When AlV (P-6m2) (+4.5% biaxial strain parallel to (0001), zero out-of-plane strain) is calculated with DFT-PBEsol (remark: without LO-TO splitting), the highest zone-center phonon frequency is 342 cm-1.
When CuTa (Pm-3m) (starting from the P4/mmm structure) is calculated with DFT-PBE (remark: without LO-TO splitting), the highest zone-center phonon frequency is 147 cm-1.
We ran MACE-MPA-0 (machine-learned potential) on NbScO4 (P-4m2) (remark: without LO-TO splitting) and found that its highest zone-center phonon frequency is 612 cm-1.
When ordered Sn0.5Si0.5O2 (Cmmm) (-4.5% biaxial strain parallel to (100)) is calculated with DFT-PBEsol (remark: without LO-TO splitting), the highest zone-center phonon frequency is 945 cm-1.
When CuPt (P4/mmm) is calculated with DFT-PBE (remark: without LO-TO splitting), the highest zone-center phonon frequency is 218 cm-1.
When BiCa4As (I4mm) (pressure: 1 GPa) is calculated with PET-OMAD-S (machine-learned potential) (remark: without LO-TO splitting), the highest zone-center phonon frequency is 233 cm-1.
We ran WC on a sheet of TiS2 (remark: without LO-TO splitting) and found that its highest zone-center phonon frequency is 382 cm-1.
We ran SevenNet-l3i5 (machine-learned potential) on NiPdGe2 (P21/m) (remark: without LO-TO splitting) and found that its highest zone-center phonon frequency is 249 cm-1.
When In2B3N4P (Imm2) is calculated with PET-OMat-S+D3(BJ) (machine-learned potential) (remark: without LO-TO splitting), the highest zone-center phonon frequency is 909 cm-1.
When InScYN3 (Imm2) is calculated with MACE-MPA-0 (machine-learned potential) (remark: without LO-TO splitting), the highest zone-center phonon frequency is 508 cm-1.
We ran PET-OMAD-S (machine-learned potential) on sphalerite-type CdSe (pressure: 8 GPa) (remark: without LO-TO splitting) and found that its highest zone-center phonon frequency is 206 cm-1. Measurements on CdSe (zincblende, F-43m) at ambient pressure find a zone-centre TO phonon of 169 cm⁻¹ (300 K).
When TiNaNI (R3m) is calculated with PET-OMat-S (machine-learned potential) (remark: without LO-TO splitting), the highest zone-center phonon frequency is 361 cm-1.
When Fe3Mn (Cmmm) is calculated with MEAM (force field) (remark: without LO-TO splitting), the highest zone-center phonon frequency is 247 cm-1.
We ran PET-OMat-S+D3(BJ) (machine-learned potential) on ordered Hf0.5Zr0.5Se2 (P-3m1) (+2.25% biaxial strain parallel to (0001), zero out-of-plane strain) (remark: without LO-TO splitting) and found that its highest zone-center phonon frequency is 250 cm-1.
We ran MACE-MPA-0+D3(BJ) (machine-learned potential) on a sheet of WMoS4 (remark: without LO-TO splitting) and found that its highest zone-center phonon frequency is 452 cm-1.
When a nanosheet of MoS2 (in the MoSe2 lattice) is calculated with DFT-PBEsol (remark: without LO-TO splitting), the highest zone-center phonon frequency is 452 cm-1.
When LaNbO4 (P-4m2) is calculated with DFT-PBE (remark: without LO-TO splitting), the highest zone-center phonon frequency is 610 cm-1. In the lab, LaNbO4 (monoclinic fergusonite, C2/c) shows a highest zone-centre phonon of 803.4 cm⁻¹ (powder, 300 K, Raman spectroscopy).
We ran MEAM (force field) on h-Al2Ti (uniaxial strain ε = +2.4% along [100]) (remark: without LO-TO splitting) and found that its highest zone-center phonon frequency is 371 cm-1.
We ran SevenNet-l3i5 (machine-learned potential) on GaSbO4 (P3121) (remark: without LO-TO splitting) and found that its highest zone-center phonon frequency is 823 cm-1.
We ran PW91 on Re2MoO9 (Cmmm) (remark: without LO-TO splitting) and found that its highest zone-center phonon frequency is 816 cm-1.
We ran PET-OMAD-S (machine-learned potential) on ordered Ca0.5Sr0.5Hg (Fm-3m) (remark: without LO-TO splitting) and found that its highest zone-center phonon frequency is 149 cm-1.
When ReW (Cmmm) (-2% biaxial strain parallel to (100)) is calculated with EAM (force field) (remark: without LO-TO splitting), the highest zone-center phonon frequency is 235 cm-1.
We ran PET-OMat-S (machine-learned potential) on Al2RuCo (P4/mmm) (remark: without LO-TO splitting) and found that its highest zone-center phonon frequency is 365 cm-1.
We ran PET-MAD-S 1.6 (machine-learned potential) on Ru2B3 (P63/mmc) (remark: without LO-TO splitting) and found that its highest zone-center phonon frequency is 723 cm-1.
When GaAlNP (Pm) (+0.75% shear deformation between [001] and [100]) is calculated with DFT-PBE (remark: without LO-TO splitting), the highest zone-center phonon frequency is 656 cm-1.
When ordered Zr0.25Ti0.75Si (Pm) is calculated with PET-OMAD-S (machine-learned potential) (remark: without LO-TO splitting), the highest zone-center phonon frequency is 443 cm-1.
We ran SevenNet-0+D3(BJ) (machine-learned potential) on Ge4N4SO (Cm) (remark: without LO-TO splitting) and found that its highest zone-center phonon frequency is 835 cm-1.
We ran GFN1-xTB (tight binding) on ordered Ge0.125Si0.875 (Pmm2) (remark: without LO-TO splitting) and found that its highest zone-center phonon frequency is 441 cm-1.
When wurtzite GaAs (P63mc) (uniaxial strain ∥ [0001]: +3.6%, transverse dimensions constant) is calculated with DFT-PBEsol (remark: without LO-TO splitting), the highest zone-center phonon frequency is 256 cm-1. As measured, GaAs (P63mc) has a highest zone-centre phonon of 267 cm⁻¹ (nanostructure, Raman scattering at room temperature).
We ran PET-OMat-S (machine-learned potential) on Ni3GeSi (Cmcm) (remark: without LO-TO splitting) and found that its highest zone-center phonon frequency is 401 cm-1.
When tetragonal TiBaO3 (-0.75% biaxial strain parallel to (100)) is calculated with DFT-PBEsol (remark: without LO-TO splitting), the highest zone-center phonon frequency is 508 cm-1. As measured, unstrained TiBaO3 (P4mm) has a highest zone-centre phonon of 519 cm⁻¹ (polycrystal, Raman).
We ran DFT-PBEsol on TlAgScMg (F-43m) (remark: without LO-TO splitting) and found that its highest zone-center phonon frequency is 244 cm-1.